Within MACE-MPA-0 (machine-learned potential), Y3Ni2Hg3 in P-62m (remark: without LO-TO splitting) is found to have a highest Γ-point phonon frequency of 137 1/cm.

Within MACE-MPA-0 (machine-learned potential), Rb2KCu3Bi2 in R-3m (remark: without LO-TO splitting) is found to have a highest Γ-point phonon frequency of 197 1/cm.

CdFeC2O6 in R-3 was studied in SevenNet-0 (machine-learned potential) (remark: without LO-TO splitting), where its highest Γ-point phonon frequency equals 1339 1/cm.

Within HSE06, Cu4Si in I4/m (remark: without LO-TO splitting) is found to have a highest Γ-point phonon frequency of 260 1/cm.

Within MACE-MPA-0 (machine-learned potential), Fe5Co2Ni5 in C2/m (remark: without LO-TO splitting) is found to have a highest Γ-point phonon frequency of 248 1/cm.

Ir3Ni3Cd2 in Pmmm was studied in MACE-MPA-0 (machine-learned potential) (remark: without LO-TO splitting), where its highest Γ-point phonon frequency equals 205 1/cm.

MoFe7 in P-6m2 was studied in r2SCAN (remark: doubtful: it relaxed to a cell whose proportions differ from the given one's by over 8%; without LO-TO splitting), where its highest Γ-point phonon frequency equals 313 1/cm.

Within r2SCAN, Fe2Co2Al in R-3m (remark: without LO-TO splitting) is found to have a highest Γ-point phonon frequency of 358 1/cm.

Within LDA, rhombohedral S in R-3 (at 1 GPa) (remark: without LO-TO splitting) is found to have a highest Γ-point phonon frequency of 422 1/cm. In experiments on S (R-3) at ambient pressure, the highest zone-centre phonon is 471 cm⁻¹ (183 K, Raman).

Within PET-OMat-S (machine-learned potential), Fe2Co3Al in C2/m (remark: without LO-TO splitting) is found to have a highest Γ-point phonon frequency of 364 1/cm.

Within PBEsol, Ta2W3Al2 in R-3m (remark: without LO-TO splitting) is found to have a highest Γ-point phonon frequency of 327 1/cm.

Nb2CoAl3 in R-3m was studied in PBEsol (remark: without LO-TO splitting), where its highest Γ-point phonon frequency equals 532 1/cm.

Within PBEsol, Nb3Ru2Mo2 in R-3m (remark: without LO-TO splitting) is found to have a highest Γ-point phonon frequency of 236 1/cm.

Within HSE06+D3(BJ), C26H18Se2 in P-1 (at 2 GPa) (remark: doubtful: the cell isn't fully relaxed; without LO-TO splitting) is found to have a highest Γ-point phonon frequency of 3268 1/cm.

copper indium selenide in R-3m was studied in r2SCAN (remark: without LO-TO splitting), where its highest Γ-point phonon frequency equals 171 1/cm. In experiments on CuInSe2 (I-42d), the highest zone-centre phonon is 212 cm⁻¹ (unpolarised far-infrared reflectivity).

KGa6 in Pm-3m was studied in HSE06 (remark: without LO-TO splitting), where its highest Γ-point phonon frequency equals 352 1/cm.

NaC9H7O7 in P-1 (-0.5% uniaxial strain along [001]) was studied in r2SCAN+D3(BJ) (remark: without LO-TO splitting), where its highest Γ-point phonon frequency equals 3589 1/cm.

Within PET-MAD-S 1.6 (machine-learned potential), La2Pt2Pd4B in I4/mmm (remark: without LO-TO splitting) is found to have a highest Γ-point phonon frequency of 602 1/cm.

NiAlPb in F-43m was studied in MACE-MPA-0 (machine-learned potential) (remark: without LO-TO splitting), where its highest Γ-point phonon frequency equals 202 1/cm.

Within PET-MAD-S 1.6 (machine-learned potential), Au2LiSb in P4/mmm (remark: without LO-TO splitting) is found to have a highest Γ-point phonon frequency of 380 1/cm.

Within MACE-MPA-0 (machine-learned potential), NaScTa2O6 in Fm-3m (remark: without LO-TO splitting) is found to have a highest Γ-point phonon frequency of 886 1/cm.

HfSc3Zn8 in P3m1 was studied in MACE-MPA-0 (machine-learned potential) (remark: without LO-TO splitting), where its highest Γ-point phonon frequency equals 216 1/cm.

TaCu5 in P-62m was studied in MACE-MPA-0 (machine-learned potential) (remark: without LO-TO splitting), where its highest Γ-point phonon frequency equals 210 1/cm.

Within PET-MAD-S 1.6 (machine-learned potential), Al5PSb4 in I-4 (remark: without LO-TO splitting) is found to have a highest Γ-point phonon frequency of 381 1/cm.